compound, symmetry, case, experiment, method, remark, result
GaAlPSb, P3m1, "neutral Sb-on-P antisite, 36-atom cell", -, PBEsol0, -, calculated largest gap near EF 1.034 eV; calculated HOMO-LUMO energy gap ΔEHL 1.034 eV
Ga6PN2As3, #157, -, -, PBEsol, doubtful: it includes the strain energy of another functional's geometry, mixing energy relative to Ga2PAs and Ga2NAs in the P3m1 structure -18.54 meV/atom
BaCaTi2O6, P4mm, "neutral Ti vacancy (5-fold site), 30-atom cell, from the pure elements", -, RPBE, doubtful: it includes the strain energy of another functional's geometry, formation energy E_f 13.26 eV
Ge3N4, -, "(0001) film, about 8 Å thick", -, PBE, -, VBM depth below vacuum 5.92 eV
Ta2NbC3(100), #12, 13.3 Å thin film, -, PBEsol, -, specific surface energy 1.78 J/m²
hafnium carbide(0001), #194, 11.6 Å thin film, "HfC (phase not stated): mean surface energy = 2.13 J/m² (1723 K, multiphase equilibrium)", r²SCAN, -, specific surface energy 1.74 J/m²
Zr2TiSe6, #12, "free-standing 2D crystal, 1-layer-thick film", -, r2SCAN+D3(BJ), -, mean nearest-neighbour distance 2.619 Å; vertical distance between the top and bottom atoms 3.197 Å; lattice parameter along the a axis 3.719 Å; length of lattice vector b 19.31 Å
Sc2TaNbO8, C222, -, -, MACE-MPA-0 (machine-learned potential), -, polycrystalline transverse sound velocity 3.122 km/s; Debye temperature (elastic) 438.5 K
ferroelectric lithium niobate, -, -, "electronic permittivity = 4.5 (single crystal, at 1060 nm, square of refractive index at 1.06 um), refractive index = 2.29 (at 600 nm), size of the birefringence = 0.09 (single crystal, at 589 nm)", LDA, -, "orientationally averaged electronic relative permittivity εr,∞ 5.466; n∞ (orientational average) 2.338; optical birefringence (extraordinary minus ordinary) -0.035"
gallium antimonide, -, "slab cut parallel to the (100) plane, roughly 11 Å in thickness, outermost Sb sites occupied by P", -, r²SCAN, -, calculated energy gap 0.00 eV
MgTe, P63mc, "(10-10) surface, 12.0 Å film", bulk MgTe (F-43m): band gap = 3.5 eV (quoted in the Experimental column of Table 1), PBE, -, calculated Eg^dir 1.904 eV
Ga3SbAs2, #156, "neutral antimony-site vacancy, 24-atom supercell", -, HSE06, doubtful, total spin moment ms of the cell 0.013 μB; largest single-site spin moment (m_max) 0.000 μB
In2PSb, R-3m, "(11-20) surface, 4.0 Å film", -, PBE, -, mean nearest-neighbour distance 2.635 Å; film thickness (nucleus to nucleus) 2.845 Å; shortest nearest-neighbor distance 2.565 Å
4H-silver(0001), #194, 16.3 Å thin film, Ag (phase not stated): mean surface energy = 1.12 J/m² (at melting point), PET-MAD-S 1.6 (machine-learned potential), -, specific surface energy 0.91 J/m²
MoNiP, #189, "neutral phosphorus-site vacancy (3-fold site), 27-atom supercell", -, r2SCAN+SOC, -, mean density of states in a window of roughly ±0.4 eV centred on EF 0.588 states/eV per atom
TiTaCN(11-20), #160, 9.2 Å thin film, -, PBEsol, -, specific surface energy 3.18 J/m²
BaCaRuO4, #107, -, -, r²SCAN, -, mean density of states in a window of roughly ±0.4 eV centred on EF 0.243 states/eV per atom; spin polarization around the Fermi energy -75.64 %; largest single-site spin moment (m_max) 1.098 μB
ordered Cd0.5Hg1.5PbS1.5Se1.5, #157, -, -, PET-OMat-S (machine-learned potential), doubtful: the cell and its end members may not have kept one structure, mixing energy relative to CdHgSSe and PbHgSSe in the P3m1 structure 2.321 meV/atom
Cu6As2P3Br3, R3, "neutral Br-on-As antisite (site 2 of 2), 28-atom cell, from the pure elements", -, PBE, -, formation energy E_f 0.59 eV
Hf5ZrN6, #164, -, -, PBE, -, lattice parameter along the a axis 3.214 Å; unit-cell parameter c 15.75 Å
Co5O8, F-43m, "Cu substituting for Co (4-fold site), 1 in 10", -, PBEsol, doubtful, mean density of states in a window of roughly ±0.4 eV centred on EF 0.719 states/eV per atom; spin polarization around the Fermi energy -56.56 %
GaAlO3, R-3, "(10-11) surface, 16.3 Å film", "GaAlO3 (alloy, R-3c): band gap = 6.45 eV (film, XPS energy-loss onset)", HSE06@PBE, -, calculated energy gap 4.31 eV
Li4ZnCdCl8, F-43m, -, -, PBEsol, -, bulk modulus B0 35 GPa
ordered Ge2.5Sn0.5N4, #6, -, -, HSE06+D3(BJ)-ATM, -, calculated largest gap near EF 2.716 eV; calculated HOMO-LUMO energy gap ΔEHL 2.716 eV